DFT results

Crystal	Space group	Case	Functional	Remark	Result	experiment
δ-vanadium mononitride	-	-	revTPSS	-	longitudinal speed of sound 8.94 km/s; transverse speed of sound 4.96 km/s; Debye temperature 794 K	Debye temperature 420 K (B1, calorimetric, computed per mole of metal atoms only, low-temperature specific heat)
orthorhombic zinc germanium dinitride	#33	-	BLYP	-	volume 12 Å³ per atom	volume 11.40 Å³/atom (diffraction)
holmium vanadate	#141	-	MS2	-	isotropic shear modulus 51.7 GPa; isotropic Young's modulus 139 GPa; isotropic Poisson's ratio 0.341; elastic constant C11 252 GPa; elastic constant C12 57.9 GPa; elastic constant C13 97.6 GPa	C11 246.4 GPa
LiMgPO4	Pnma	-	HSE	-	energy of formation -2.7 eV per atom	-
Ca5(PO4)3F	P63/m	-	PBE0	-	elastic constant C33 182 GPa; elastic constant C44 34.6 GPa; elastic constant C66 49.5 GPa	C33 180.5 GPa (fluorapatite, sonic velocity), C44 42.8 GPa (by ultrasound, on a single crystal), C66 49.5 GPa (fluorapatite, single crystal, 298 K, natural crystal, ultrasonic pulse superposition)
alpha-KHF2	I4/mcm	-	HSE06+D3	-	energy of formation -2.4 eV per atom	formation enthalpy -219.43 kcal/mol
Fe2P	P-62m	-	MS2	-	energy of formation -0.4 eV per atom	formation enthalpy -163 kJ/mol (298 K)
PbCuAsS3	#31	-	rev-vdW-DF2	-	energy of formation -0.3 eV per atom	-
Ti2GeC MAX phase	-	-	HSE	-	elastic constant C33 320 GPa; elastic constant C44 134 GPa; elastic constant C66 116 GPa	-
Pd2MnSn	#225	-	HSE06+D3	-	net moment 1.1 μB per atom	saturation moment per atom 1.058 μB (saturation magnetisation)
cubic barium difluoride	#225	-	MS2	-	energy of formation -3.9 eV per atom	formation enthalpy -1207.1 kJ/mol (298 K)
CaCu5-type lanthanum pentanickel	-	-	GGA-PBE	-	lattice constant a 5.002 Å; lattice constant c 3.983 Å	a = 5.017, c = 3.982 Å
cyanospinel potassium cadmium cyanide	-	-	RPBE	-	volume 27 Å³ per atom	volume 24.06 Å³/atom (diffraction)
Heusler Ni2TiGa	#225	-	r²SCAN	-	cohesive energy 4.75 eV per atom	-
Mn3O4	I41/amd	-	DFT-LDA	-	elastic constant C33 289 GPa; elastic constant C44 37.5 GPa; elastic constant C66 37.5 GPa	-
trirutile-type nickel tantalate	-	-	vdW-DF-cx	-	computed least direct gap 1.33 eV	-
Cs2Cd3Te4	#72	-	GGA-PBEsol	-	energy of formation -0.7 eV per atom	-
palladium monoselenide	#135	-	PBE0	-	computed band gap 1.5 eV	PdSe (B34, P42/m): band gap 0.2 eV (polycrystal, thermal gap, n-type)
rock salt magnesia	-	-	r²SCAN+D4	-	TO phonon at Γ 405 cm⁻¹	zone-centre TO phonon 403 cm⁻¹ (infrared absorption maximum)
red bronze KMo3O9	C2/m	-	r²SCAN	-	computed band gap 0.7 eV	-
cubic mercuric telluride	#216	-	AM05	-	bulk modulus 39 GPa	bulk modulus 42.3 GPa (zincblende)
hcp cobalt metal	#194	-	vdW-DF2	-	lattice constant a 2.554 Å; lattice constant c 4.122 Å	a = 2.5, c = 4.06 Å (hcp)
sodium indate	#166	-	LAK	-	energy of formation -2.0 eV per atom	-
tin hypothiodiphosphate	#7	-	B3LYP	it relaxed far from the starting structure	volume 45 Å³ per atom	volume 22.86 Å³/atom (diffraction)
Ba2HgS5	#62	-	DFT-LDA	-	volume 26 Å³ per atom	volume 27.67 Å³/atom (293 K, diffraction)
Bi2MnTe4	R-3m	-	PBE0	-	energy of formation -0.4 eV per atom	-
NaFeO2	Pna21	-	GGA-PBEsol	-	energy of formation -1.5 eV per atom	formation enthalpy -1.809 eV/atom (orthorhombic, 298 K)
bismuth oxyselenide	#139	-	LAK	-	volume 20 Å³ per atom	volume 18.49 Å³/atom (diffraction)
sodium metaborate	#167	-	PBE0	-	volume 11 Å³ per atom	volume 11.08 Å³/atom (diffraction)
B2 TiFe	-	-	r²SCAN+D3	-	net moment 0.0 μB per atom	-
trititanic acid	#12	structure relaxed with r2SCAN+rVV10	HSE	-	computed least direct gap 4.83 eV	Ti3O5(OH)2 (layered trititanate, C2/m): band gap 3.65 eV (nanostructure, UV-vis diffuse reflectance)
Magnéli phase tetravanadium heptoxide	-	-	r²SCAN	-	energy of formation -2.7 eV per atom	formation enthalpy -635 kcal/mol (298 K)